Simulation summary

rhombohedral Ga2Al3As4P [R3m] by GGA-PBE -> volume 23.1 Å³ per atom
monoclinic HfNiGeSi [Pm], (001) plane strained biaxially by -1.2% by GGA-PBE -> volume 15.6 Å³ per atom
W2S3Se, ultrathin sheet, +4% uniaxial strain along the shortest lattice vector, other dimensions fixed by HSE (remark: doubtful) -> electron affinity 3.83 eV
zinc-blende AlP [F-43m], (001) plane strained biaxially by +1.6% by PBEsol+D3(BJ) -> hole mass (harmonic mean over directions) 0.368 m_e, energy relative to the unstrained cell 3.803 meV/atom, mean in-plane stress, positive in tension 1.910 GPa
trigonal Sn4Ge9Si3 [P3m1] by PET-OMAD-S (machine-learned potential) -> elastic constant C44 26.65 GPa, Poisson's ratio (Hill average) 0.276, Vickers hardness (empirical estimate) 4.626 GPa, longitudinal speed of sound in a polycrystal 4.434 km/s, transverse speed of sound in a polycrystal 2.468 km/s, elastic Debye temperature 279.7 K
monoclinic NiFe [C2/m] by GGA-PBEsol -> shortest distance from Fe to its first shell of neighbours 2.425 Å, longest distance from Fe to its first shell of neighbours 2.534 Å
trigonal TiMoSSe3 [P3m1], in the WMoSSe3 lattice by GGA-PBEsol (remark: doubtful) -> density of states within about 0.2 eV of the Fermi level 0.292 states/eV per atom
β-Sn [I41/amd], (001) plane strained biaxially by +2% by GGA-PBE -> density of states within about 0.2 eV of the Fermi level 0.484 states/eV per atom, mean Fermi velocity 12.64 10⁵ m/s
monoclinic Ru2GeSi [P21] by GGA-PBE -> volume 14.0 Å³ per atom
orthorhombic CsRbSr2Cl6 [Amm2], (001) plane strained biaxially by -1% by HSE06@PBE -> calculated smallest direct gap 6.639 eV
monoclinic ZnWO4, (100) plane strained biaxially by +1% by GGA-PBE -> calculated band gap 2.82 eV
hexagonal BaLa3As3S [P-6m2] by GGA-PBEsol -> electron effective mass 1.12 electron masses
monoclinic NiPS3 [C2/m], (001) plane strained biaxially by +1% by r²SCAN+rVV10 -> lattice constant a 5.857 Å, lattice constant b 10.15 Å, lattice constant c 6.604 Å, density 3.292 g/cm³, mean distance to the nearest neighbour 2.120 Å, shortest distance from P to its first shell of neighbours 2.035 Å; vs lab value: NiPS3 (monoclinic layered, C2/m): a = 5.815, b = 10.087, c = 6.627 Å (powder XRD, on the paper's own axes)
orthorhombic Pb3SnTi2O9 [Pmm2] by RPBE -> calculated band gap 1.91 eV
15R-ZnS by PET-MAD-S 1.6 (machine-learned potential) -> formation energy -1.02 eV per atom; vs lab value: ZnS (phase not stated): formation enthalpy = -205.6 kJ/mol (298 K)
Sb2SeTe2, ultrathin sheet, +1.5% uniaxial strain along the shortest lattice vector, other dimensions fixed by PBE0@PBE -> calculated smallest direct gap 1.687 eV